Calculated properties

the Al2CTe (11-20) surface [R3m] (thickness t = 5.5 Å) was studied in HSE06@PBE, where its ionization energy equals 4.83 eV.
Within HSEsol, the Li2ScBiS4 (010) surface [C2/m] (thickness t = 9.5 Å) is found to have an ionization energy of 5.64 eV.
the alpha-cristobalite germanium oxide (001) surface [P4_12_12] (thickness t = 10.8 Å) was studied in DFT-LDA, where its ionization energy equals 8.26 eV.
the InGaAlP3 (010) surface [Cm] (thickness t = 5.9 Å) was studied in HSE06@PBE, where its ionization energy equals 5.93 eV.
the InAlPAs (11-20) surface [R3m] (thickness t = 8.1 Å) was studied in WC, where its ionization energy equals 5.29 eV.
Within GGA-PBE, the tin(IV) sulfide (001) surface [Fd-3m] (thickness t = 10.6 Å) is found to have an ionization energy of 6.01 eV. Measurements on SnS2 (2H polytype, hexagonal layered, P-3m1) find an ionisation energy of 6.44 eV (single crystal, (001) face, 300 K, XPS valence band and secondary electron cut-off).
the ordered Ga0.5Al0.5Sb (11-20) surface [R3m] (thickness t = 8.8 Å) was studied in GGA-PBE, where its ionization energy equals 4.70 eV.
the monoclinic hafnium dioxide (010) surface (thickness t = 5.2 Å) was studied in LAK, where its ionization energy equals 4.15 eV.
A 2D sheet of ordered InSe0.5S0.5 [P3m1] (4-layer) was studied in PBE+D3(BJ) (remark: doubtful), where its ionization energy equals 5.48 eV.
the InGaNAs (11-20) surface [R3m] (thickness t = 5.4 Å) was studied in GGA-PBEsol, where its ionization energy equals 4.70 eV.
The (100) facet of behierite (BTaO4) (thickness t = 9.3 Å) was studied in GGA-PBE, where its ionization energy equals 7.42 eV.
the K2PtH4 (100) surface [I4/mmm] (thickness t = 11.3 Å) was studied in GGA-PBEsol, where its ionization energy equals 4.93 eV.
the InBP2 (11-20) surface [P3m1] (thickness t = 7.2 Å) was studied in GGA-PBE, where its ionization energy equals 4.82 eV.
the ordered Sn0.25Si0.75 (11-20) surface [P3m1] (H-terminated 6.0 Å slab) was studied in LAK, where its ionization energy equals 5.32 eV.
Within DFT-LDA, the (111) surface of Li2O [Fm-3m] (10.6 Å film) is found to have an ionization energy of 4.42 eV.
the ordered Sc0.5In0.5N (001) surface [I4_1/amd] (thickness t = 9.1 Å) was studied in GGA-PBEsol, where its ionization energy equals 3.86 eV.
A 2D sheet of Ge2PBr [Pmn2_1] (2-layer) was studied in DFT-LDA, where its ionization energy equals 5.50 eV.
the In3PAs2 (010) surface [Imm2] (thickness t = 19.0 Å) was studied in r²SCAN, where its ionization energy equals 5.15 eV.
Within GGA-PBE, a 2D sheet of ZrSeTe [R3m] (3-layer) is found to have an ionization energy of 5.47 eV.
The Se_Te defect (site 3 of 6) in a sheet of Bi3SbTe6 (1/12 substitution) was studied in GGA-PBE, where its ionization energy equals 5.29 eV.
Within GGA-PBE, a (110) slab of gallium(III) nitride (thickness: approx. 10 Å) is found to have an ionization energy of 5.65 eV.
The (010) facet of lautite (CuAsS) (thickness t = 5.6 Å) was studied in r²SCAN, where its ionization energy equals 5.07 eV.
Within GGA-PBEsol, the MgZn2Se3 (11-20) surface [P3m1] (thickness t = 8.1 Å) is found to have an ionization energy of 5.87 eV.
the wolframite-type scandium orthoniobate (001) surface (thickness t = 7.6 Å) was studied in GGA-PBEsol, where its ionization energy equals 6.53 eV.
Within DFT-LDA, the ordered Mg0.5Zn0.5O (11-20) surface [R-3m] (thickness t = 7.6 Å) is found to have an ionization energy of 4.85 eV.
Within GGA-PBEsol, the 2H delafossite silver aluminum oxide (11-20) surface (thickness t = 4.3 Å) is found to have an ionization energy of 5.29 eV.
A (10-10) slab of gallium(III) arsenide (≈10 Å thick, As → N substitution at the outermost As sites) was studied in DFT-LDA, where its ionization energy equals 5.07 eV.
the Na2ZnHfO4 (010) surface [C2/m] (thickness t = 4.7 Å) was studied in GGA-PBEsol, where its ionization energy equals 4.04 eV.
the In2GaAlO6 (11-20) surface [R-3] (thickness t = 5.3 Å) was studied in HSE06@PBE, where its ionization energy equals 7.63 eV.
Within GGA-PBEsol, the lanthanum hexaboride (111) surface [Pm-3m] (thickness t = 4.8 Å) is found to have an ionization energy of 4.13 eV.
A 2D sheet of Ge3H was studied in PBE+D2, where its ionization energy equals 4.48 eV.
The (10-10) surface of TaSiC2 [P63mc] (5.5 Å film) was studied in GGA-PBE, where its ionization energy equals 4.99 eV.